First-principles data

## CeCoIn₅ intermetallic (P4/mmm)
vdW-DF2 results
cell volume per atom: 25.9 A^3/atom
measured: volume = 22.80 Å³/atom (diffraction)

## SrB4O7 (Pmn21)
HSE06 results
cell volume per atom: 8.4 A^3/atom
measured: volume = 8.37 Å³/atom (diffraction)

## H₃PO₄ (P2₁/c)
revPBE results
remark: it relaxed far from the starting structure
cell volume per atom: 13.6 A^3/atom
measured: volume = 8.67 Å³/atom (295 K, diffraction)

## L21 Pd₂HfGa
BLYP results
cell volume per atom: 17.5 A^3/atom